First-principles data

DD-r2SCANH with spin-orbit coupling gives α-NaFeO2-type BiKSe2 a calculated band gap of 1.4 eV. When it is measured, the band gap is 1.09 eV (powder, diffuse reflectance).

DD-r2SCANH gives Mg2PN3 (Cmc21) a calculated band gap of 6.2 eV. As measured, Mg2PN3 (Cmc21) has a band gap of 5.0 eV (powder, diffuse reflectance).

HSE predicts that chalcopyrite silver aluminium selenide has a calculated band gap of 2.3 eV. Experiment gives it a band gap of 2.55 eV (chalcopyrite).

HSE gives Ca2SbCl (R-3m, No. 166) a calculated band gap of 1.4 eV.